Ag3Sb (Pmmn): theory against experiment

Formation energy
- calculated, r2SCAN meta-GGA: 0.044 eV/atom
- calculated, MACE-MPA-0 (machine-learned potential): 0.016 eV/atom
- calculated, DFT (PBE): 0.027 eV/atom
- calculated, OFR2: 0.046 eV/atom
- calculated, DFT-LDA: 0.038 eV/atom
- calculated, PET-OMat-S (machine-learned potential): 0.019 eV/atom
- calculated, PET-OMAD-S (machine-learned potential): 0.021 eV/atom
- calculated, the RPA on formation and cohesion (on PBEsol's orbitals): 0.03 eV/atom
- calculated, r2SCAN-L: 0.047 eV/atom
- calculated, r2SCAN+D4: 0.031 eV/atom
- calculated, DFT (PBEsol): 0.015 eV/atom
- calculated, HSE06 hybrid DFT: -0.016 eV/atom
- experiment: 0.841 kJ/mol, or 0.00218 eV per atom (formation enthalpy, extrapolated from 350–500 K, at 298 K, by a solid-state galvanic cell)
- experiment: 1.13 kJ/mol, or 0.002928 eV/atom (formation enthalpy, powder, EMF of galvanic cells)

Volume
- calculated, r2SCAN+D4: 19.13 Å³/atom
- calculated, HSE12: 19.63 Å³/atom
- calculated, MS0: 18.81 Å³/atom
- calculated, DFT (PBE): 19.91 Å³/atom
- calculated, OFR2: 18.88 Å³/atom
- calculated, r2SCAN-L: 19.88 Å³/atom
- calculated, DFT (PBEsol): 18.63 Å³/atom
- calculated, r2SCAN meta-GGA: 19.46 Å³/atom
- calculated, CHGNet 0.3.0 (machine-learned potential): 19.91 Å³/atom
- calculated, HSE06 hybrid DFT: 19.65 Å³/atom
- calculated, HISS+SOC: 19.59 Å³/atom
- calculated, PET-OMAD-S (machine-learned potential): 18.62 Å³/atom
- calculated, vdW-DF-cx: 19.17 Å³/atom
- calculated, DFT-LDA: 18.34 Å³/atom
- experiment: 19.03 Å³/atom (diffraction)